Calculated properties

| Formula | Symmetry | Case | measured | Theory | Remark | V/N [Å³/atom] |
|---|---|---|---|---|---|---|
| Ti3Si3N8 | Pm | - | - | GGA-PBE | - | 12.3 |
| trigonal InFeNAs | #156 | - | - | GGA-PBEsol | - | 15.5 |
| RbKSb2O6 | P4/mmm | - | - | MACE-MPA-0 (machine-learned potential) | - | 13.4 |
| trigonal Ge5Si | #156 | - | - | GFN1-xTB (tight binding) | - | 23.9 |
| CuPt-ordered InAs0.5Sb0.5 | #160 | - | - | WC | - | 31.8 |
| cubic Cs2LiInCl6 | #225 | external pressure of 1.5 GPa | Cs2LiInCl6 (R-3m) at ambient pressure: volume 28.02 Å³/atom (diffraction) | PET-MAD-S 1.6+D3(BJ) (machine-learned potential) | - | 25.5 |
| cubic nickel disilicide (NiSi2) | #225 | [001] axis strained uniaxially by -1.5% | unstrained NiSi2 (Fm-3m): volume 13.17 Å³/atom (diffraction) | GGA-PBEsol | - | 13.0 |
| rhombohedral Mg3SiO5 | #160 | - | - | rigid-ion Morse (force field) | - | 11.6 |
| orthorhombic ordered Mg0.75Zn0.25O | #47 | [100] axis strained uniaxially by -1% | - | WC | - | 9.5 |
| PtCu | P-6m2 | - | - | GGA-PBE | - | 14.1 |
| GaAl3As4 | Amm2 | - | - | GGA-PBEsol | - | 23.0 |
| cubic vanadium monoselenide (VSe) | #225 | - | VSe (P63/mmc): volume 16.59 Å³/atom (diffraction) | WC | not the ground state | 17.8 |
| trigonal InGa2As3 | #156 | - | - | rSCAN | - | 24.7 |
| LuYGa2O6 | Imm2 | - | - | MACE-MPA-0 (machine-learned potential) | - | 11.3 |
| Ba2ZrSnO6 | P4/mmm | - | - | rigid-ion Morse (force field) | - | 14.4 |
| monoclinic ordered Hf0.25Ti0.75Si | #6 | (001) biaxial strain, ε = -2% | - | MACE-MPA-0 (machine-learned potential) | - | 15.1 |
| monoclinic ordered GaP0.5Sb0.5 | #8 | - | - | PET-OMat-S (machine-learned potential) | - | 20.7 |
| hexagonal ordered Si0.5Ge0.5 | #187 | [11-20] axis strained uniaxially by +1% | - | Tersoff (force field) | - | 21.4 |
| rhombohedral Co3NiGeSi3 | #146 | (0001) biaxial strain, ε = -2% | - | GGA-PBEsol | - | 10.8 |
| cubic zinc phosphide (Zn3P2) | #206 | external pressure of 15 GPa | Zn3P2 (P42/nmc) at ambient pressure: volume 18.59 Å³/atom (diffraction) | PET-OMAD-S (machine-learned potential) | - | 15.6 |
| rhombohedral Li5NCl2 | #166 | external pressure of 12 GPa | - | GGA-PBEsol | - | 10.9 |
| tetragonal Ba2FeMoSe6 | #87 | - | - | GGA-PBEsol | doubtful | 24.4 |
| monoclinic Ru2Rh | #15 | [001] axis strained uniaxially by +2.4% | - | LDA | - | 13.2 |
| monoclinic ordered Ni2In1.5Al1.5 | #10 | [100] axis strained uniaxially by -1.2% | - | GGA-PBE | - | 16.0 |